DFT results

Task: estimate the PET-OMAD-S (machine-learned potential) result for In5NAs3Sb (space group R3m, rhombohedral).
Answer: VRH shear modulus G 18.35 GPa, aggregate Young's modulus Y (VRH) 49.56 GPa, elastic stiffness constant C11 77.96 GPa, elastic stiffness constant C12 43.96 GPa, elastic stiffness constant C13 36.46 GPa and elastic stiffness constant C33 109.9 GPa

Q: What does DFT (PBEsol) give for a neutral O-site vacancy (VO) in Rb4IrO4 (space group I4/m, tetragonal) (36 atoms/cell) (remark: not the ground state; doubtful)?
A: The calculated largest spacing between adjacent energy levels near the Fermi level is 0.246 eV.

Q: What does r2SCAN meta-GGA give for a thin film exposing the (101) face of Zr2Ge (t ≈ 10 Å, outermost Ge atoms replaced with Si)?
A: The E_vac − EF is 3.31 eV.

Task: estimate the PBEsol+D3(BJ) result for an atomically thin sheet of BiSeBr (bismuth selenide bromide) (space group P63mc, hexagonal) (number of layers: 4).
Answer: calculated minimum vertical band gap 0.788 eV
In the lab, BiSeBr (Pnma) shows a smallest direct gap of 1.54 eV (film, room-temperature photoluminescence peak).

Task: estimate the r2SCAN+SOC result for a neutral Ti vacancy (site 4 of 4) in Ti4Ru2NiAl9 (space group P4mm) (32-atom cell, from the pure elements) (remark: doubtful: it includes the strain energy of another functional's geometry).
Answer: formation enthalpy 1.98 eV

Task: estimate the r2SCAN meta-GGA result for the (010) surface of RbAu2AsS4 (space group I222) (11.8 Å film).
Answer: γ_surf 0.11 J/m^2

Q: What does HISS+SOC give for the (11-20) surface of BaGaGeH (space group P3m1, trigonal) (10.8-Å-thick slab)?
A: The E_vac − E_CBM is 2.89 eV.

Q: What does r2SCAN meta-GGA give for Sc substituting for Zr in ZrSnS4 (space group P21) (1 in 4)?
A: The ΔE_sub is 0.76 eV.

Q: What does DFT (PBEsol) give for the (11-20) surface of Hf4C3 (space group R-3m) (8.2 Å film)?
A: The DOS within ~0.2 eV of EF is 0.480 states/eV per atom.

Task: estimate the r2SCAN+D3(BJ) result for an atomically thin sheet of ordered SnS0.5Se1.5 (space group Pmn21, orthorhombic) (1-layer) (remark: doubtful).
Answer: E_vac − E_CBM 5.19 eV

Task: estimate the PET-MAD-S 1.6 (machine-learned potential) result for Cu2ZnGeTe3Se (space group Cm).
Answer: formation enthalpy -0.28 eV atom⁻¹

Task: estimate the HSE06 hybrid DFT result for Ag substituting for Ca in CaCdC2O6 (space group R-3) (1 in 4) (remark: doubtful: it includes the strain energy of another functional's geometry).
Answer: ΔE_sub 8.12 eV

Q: What does PBEsol+DMFT give for a neutral O-site vacancy (VO) (5-fold site) in LaCuO3 (space group Imma, orthorhombic) (40 atoms/cell)?
A: The maximum dynamically screened moment of a d shell in the paramagnetic state is 0.165 μ_B and the maximum short-time (τ = 0) d-shell moment is 0.945 μ_B.

Task: estimate the DFT (PBEsol) result for the (100) surface of CeTiGe (space group I4/mmm, tetragonal) (8.0-Å-thick slab).
Answer: γ_surf 1.55 J/m^2

Task: estimate the MACE-MPA-0 (machine-learned potential) result for Pd incorporated on the Pt sublattice (Pd_Pt) in VRuFePt (space group Pmmm, orthorhombic) (1 out of 8).
Answer: ΔE_sub 0.74 eV

Task: estimate the DFT (PBEsol) result for Ta2Rh (space group I4/mcm, tetragonal).
Answer: DOS within ~0.2 eV of EF 0.711 states/eV per atom

Task: estimate the r2SCAN meta-GGA result for a neutral Ni-site vacancy (VNi) (next to 4 Co, 5 Ge and 4 Ni) in CoNiGe (space group Pmc21, orthorhombic) (vs. pure elements, 24 atoms/cell).
Answer: formation enthalpy 0.43 eV

Q: What does HSE06 hybrid DFT give for the (100) surface of Cs2CuMnCl6 (space group I4/mmm, tetragonal) (7.2-Å-thick slab)?
A: The net spin moment is 0.40 Bohr magnetons per atom.

Q: What does HSE12 give for the (010) surface of V4NiGa (space group Cmmm) (6.2 Å film) (remark: doubtful)?
A: The E_vac − EF is 4.41 eV.

Q: What does r2SCAN+D3(BJ) give for GeS2 (germanium(IV) sulfide) (space group P21/c, monoclinic)?
A: The formation enthalpy is -0.47 eV atom⁻¹.
As measured, GeS2 (phase not stated) has a formation enthalpy of -125.4 kJ/mol, or -0.4332 eV/atom (298 K).

Task: estimate the HISS result for the (100) surface of Si2CSn (space group Fmm2, orthorhombic) (12.8-Å-thick slab).
Answer: calculated Eg 1.47 eV

Q: What does r2SCAN meta-GGA give for the (010) surface of Y3Co2Sn3 (space group C2/m, monoclinic) (10.8-Å-thick slab)?
A: The mean distance to the closest neighbouring atom is 2.696 angstrom, the slab thickness d between the centres of the outermost atoms is 9.101 angstrom and the shortest interatomic distance d_min is 2.416 angstrom.

Q: What does HSE12s give for the (11-20) surface of Na2Li2SrP2 (space group R-3m, rhombohedral) (4.4-Å-thick slab)?
A: The E_vac − E_CBM is 2.09 eV.

Task: estimate the r2SCAN meta-GGA result for Ag2HgBr4 (silver tetrabromomercurate(II)) (space group I-4, tetragonal).
Answer: formation enthalpy -0.58 eV atom⁻¹

Task: estimate the HSE06 hybrid DFT result for Sn substituting for In in Ag2BiInS4 (space group Pmn21) (1 in 4) (remark: doubtful: it includes the strain energy of another functional's geometry).
Answer: ΔE_sub 1.38 eV

Q: What does WC give for Sr2NiCu3Si2 (space group P3m1)?
A: The DOS within ~0.2 eV of EF is 0.387 states/eV per atom.

Task: estimate the PBEsol+DMFT result for Mn2FeSn (space group F-43m, cubic).
Answer: maximum dynamically screened moment of a d shell in the paramagnetic state 3.466 μ_B and maximum short-time (τ = 0) d-shell moment 3.638 μ_B

Task: estimate the r2SCAN meta-GGA result for Li incorporated on the Cd sublattice (LiCd) (next to 4 Se) in MgCd4S3Se2 (space group Cm, monoclinic) (1 out of 12).
Answer: ΔE_sub 0.12 eV

Q: What does r2SCAN+rVV10 give for an atomically thin sheet of YFBr2?
A: The ionization energy is 7.78 eV.

Q: What does r2SCAN meta-GGA give for Ru incorporated on the Co sublattice (RuCo) in Mo3Co (space group Pm-3n, cubic) (1 out of 8)?
A: The DOS within ~0.4 eV of EF is 0.869 states/eV per atom, the spin polarization near the Fermi level is -16.43 %, the net spin magnetisation per cell is 15.94 μ_B and the max. atomic spin moment ms is 1.732 μ_B.

Task: estimate the vdW-DF2 result for Zr2TaSe6 (space group R-3, rhombohedral).
Answer: atomic volume 27.3 Å3/atom

Q: What does SG4 give for Sr5N2Se2 (space group C2/m, monoclinic)?
A: The formation enthalpy is -1.11 eV atom⁻¹.